Simulation summary

## Fe<sub>3</sub>Ge<sub>2</sub>Tl (space group P6/mmm)
PET-OMat-S (machine-learned potential) results
remark: not the ground state
second-order elastic constant C<sub>44</sub>: 59.56 GPa
Poisson's ratio ν<sub>H</sub> in the Hill approximation: 0.234
longitudinal sound velocity v<sub>l</sub> (polycrystalline): 4.752 km/s
transverse acoustic velocity v<sub>T</sub> in polycrystalline form: 2.801 km/s
elastic-constant Debye temperature T<sub>D</sub>: 368.3 K

## Au<sub>6</sub>InLa<sub>2</sub> (space group Fm-3m)
PET-MAD-S 1.6 (machine-learned potential) results
average volume per atom: 23.2 A^3/atom

## Cu<sub>2</sub>P<sub>3</sub>SbSn<sub>2</sub> (space group C2)
HSE06 results
theoretical band-gap energy: 0.00 eV

## LaLuSe3 (space group Pnma)
sX-LDA results
theoretical smallest valence-to-conduction band gap at the same k-point: 2.660 eV

## CdPb<sub>5</sub>Se<sub>3</sub>Te<sub>3</sub> (space group P3m1)
MACE-MPA-0 (machine-learned potential) results
lowest zone-centre optic mode frequency (negative when imaginary): 22.18 1/cm

## CoGa<sub>3</sub>Sc<sub>4</sub> (space group Pmm2)
PET-OMat-S (machine-learned potential) results
Voigt–Reuss–Hill shear modulus: 36.83 GPa
aggregate Young's modulus Y (VRH): 95.54 GPa
Poisson's ratio ν<sub>H</sub> in the Hill approximation: 0.297
longitudinal sound velocity v<sub>l</sub> (polycrystalline): 5.081 km/s
transverse acoustic velocity v<sub>T</sub> in polycrystalline form: 2.731 km/s
elastic-constant Debye temperature T<sub>D</sub>: 341.3 K

## BaCuH<sub>6</sub>Ti (space group F-43m)
PET-OMat-S (machine-learned potential) results
average volume per atom: 12.7 A^3/atom

## C<sub>2</sub>H<sub>2</sub>Cl<sub>4</sub> (space group P2<sub>1</sub>/c)
HSE06+D3 results
average volume per atom: 18.9 A^3/atom
measured: volume = 18.25 Å³/atom (150 K, diffraction)